Simulation summary

Task: estimate the r2SCAN result for palladium replacing nickel (PdNi) (next to 6 Al and 6 Ni) in Ni-Al compound Ni5Al3 (space group Cmmm) (1-in-20 replacement).
Answer: a 6.632 Å, b lattice parameter 7.419 Å, length of lattice vector c 3.740 Å, average nearest-neighbor distance at the 12-coordinate dopant site 2.592 Å and volumetric strain based on volume per atom 1.419 %

Q: What does r2SCAN+rVV10 give for palladium replacing bismuth (PdBi) (site 2 of 2) in strontium bismuth oxide (SrBi2O4) (space group C2/m) (with 12.5% palladium)?
A: The a is 18.88 Å, the b lattice parameter is 4.271 Å, the length of lattice vector c is 5.910 Å, the average nearest-neighbor distance at the 4-coordinate dopant site is 1.987 Å and the volumetric strain based on volume per atom is -4.234 %.

Task: estimate the HSE06 result for gallium vanadium oxide (GaVO4) (space group C2/m).
Answer: a 11.97 Å, b lattice parameter 3.599 Å, length of lattice vector c 6.623 Å, density ρ 4.504 g/cm^3, mean NN distance 1.758 Å and lattice angle β of the conventional cell 107.4 °

Q: What does r2SCAN give for antimony replacing phosphorus (SbP) (site 3 of 4) in AsIn3P2 (space group Pm) (with 25% antimony)?
A: The a is 7.448 Å, the b lattice parameter is 4.298 Å, the length of lattice vector c is 10.55 Å, the average nearest-neighbor distance at the 4-coordinate dopant site is 2.762 Å and the volumetric strain based on volume per atom is 5.669 %.

Task: estimate the PBEsol result for aluminum replacing silicon (AlSi) (site 3 of 4) in Ge2Ni3Pt3Si4 (space group Pmm2) (1-in-16 replacement).
Answer: a 3.276 Å, b lattice parameter 3.344 Å, length of lattice vector c 14.74 Å, average nearest-neighbor distance at the 6-coordinate dopant site 2.508 Å and volumetric strain based on volume per atom 0.172 %

Task: estimate the r2SCAN result for phosphorus replacing sulfur (PS) (site 1 of 3) in ordered Mg0.75Hg0.25S (space group Pmn21) (1-in-16 replacement).
Answer: a 8.179 Å, b lattice parameter 7.047 Å, length of lattice vector c 6.555 Å, average nearest-neighbor distance at the 4-coordinate dopant site 2.533 Å and volumetric strain based on volume per atom 0.654 %

Q: What does r2SCAN give for ruthenium replacing titanium (RuTi) (site 1 of 2) in barium titanium oxide (BaTiO3) (space group C2221) (1-in-6 replacement)?
A: The a is 5.743 Å, the b lattice parameter is 9.920 Å, the length of lattice vector c is 13.95 Å, the average nearest-neighbor distance at the 6-coordinate dopant site is 2.001 Å and the volumetric strain based on volume per atom is -0.523 %.

Task: estimate the r2SCAN result for silicon replacing arsenic (SiAs) (5-fold site) in As4HfNi3PdTiZr (space group P1) (1-in-12 replacement).
Answer: a 3.780 Å, b lattice parameter 6.376 Å, length of lattice vector c 7.296 Å, average nearest-neighbor distance at the 5-coordinate dopant site 2.387 Å and volumetric strain based on volume per atom -0.254 %

Q: What does r2SCAN give for rubidium beryllium chloride (RbBeCl3) (space group Cmc21)?
A: The a is 6.918 Å, the b lattice parameter is 13.51 Å and the length of lattice vector c is 5.761 Å.

Experiment gives FeLi2O4Si (Pmn21) a = 6.278, b = 5.351, c = 4.972 Å (diffraction, on the paper's own axes).
Q: What does r2SCAN give for βII-FeLi2O4Si?
A: The a is 6.260 Å, the b lattice parameter is 5.294 Å and the length of lattice vector c is 4.926 Å.

Q: What does r2SCAN give for silver replacing mercury (AgHg) in cadmium mercury sulfide (CdHg2S3) (space group Cmc21) (1-in-12 replacement)?
A: The a is 12.50 Å, the b lattice parameter is 7.216 Å, the length of lattice vector c is 6.819 Å, the average nearest-neighbor distance at the 4-coordinate dopant site is 2.518 Å and the volumetric strain based on volume per atom is -0.797 %.

Q: What does r2SCAN give for Ba substituting for Ti in Ti2C (space group Fd-3m) (3.12% Ba)?
A: The a is 8.682 Å, the average nearest-neighbor distance at the 3-coordinate dopant site is 2.675 Å and the volumetric strain based on volume per atom is 2.139 %.